First-principles data

Compound, Symmetry, System, Method, Remark, Result, lab value
AgAlSnTe₄, I4̄, -, r2SCAN, -, computed band gap 0.90 eV, -
CoPtSi₂, P2₁, -, PBEsol, -, mean atomic volume 12.4 Å³ per atom, -
TiNi₂Pt, P4/mmm, -, PBEsol, -, density of states N(E) averaged over approximately EF ± 0.2 eV 0.331 states/eV per atom; mean carrier speed at the Fermi energy 2.388 10⁵ m/s, -
V₂MoO₈, C2/m, -, PET-OMAD-S (machine-learned potential), -, mean atomic volume 12.4 Å³ per atom, V2MoO8 (Cmm2): volume = 13.18 Å³/atom (diffraction)
BaIrAlO6, P312, -, SevenNet-l3i5 (machine-learned potential), -, mean atomic volume 14.7 Å³ per atom, -
Hf₂MoSiC₄, P3m1, P3m1 order with 30% unlike pairs, HSE06, -, density of states N(E) averaged over approximately EF ± 0.4 eV 0.217 states/eV per atom, -
CoPd₂Zn, P4mm, -, PBEsol, -, cell length a 2.733 Å; lattice constant c 7.045 Å; density 10.64 g/cm^3; avg. NN distance rNN 2.552 Å, -
CuSiO3, R3c, -, mBEEF, -, magnetic moment 0.20 μ_B/atom, -
Ru₂Co₃PtAl₆, P4/mmm, -, LDA, -, density of states N(E) averaged over approximately EF ± 0.4 eV 0.553 states/eV per atom; largest atomic spin magnetic moment 0.000 μB, -
ordered Zn₀.₅Cd₀.₅S₀.₂₅Se₀.₅Te₀.₂₅, Amm2, -, B1WC, -, computed minimum direct band gap 1.255 eV; optical transition energy (median) 5.876 eV, -
Ba₃Mg₂Cu₂Sb₄, P3̄m1, -, LDA, -, mean atomic volume 28.5 Å³ per atom, -
CH₃Cl, P2₁/c, -, HSE06+D3(BJ), "doubtful: the cells may differ in a second way, such as a distortion that only some of them made, so their differences needn't come from the stated change", conduction-band effective mass 2.37 mₑ, -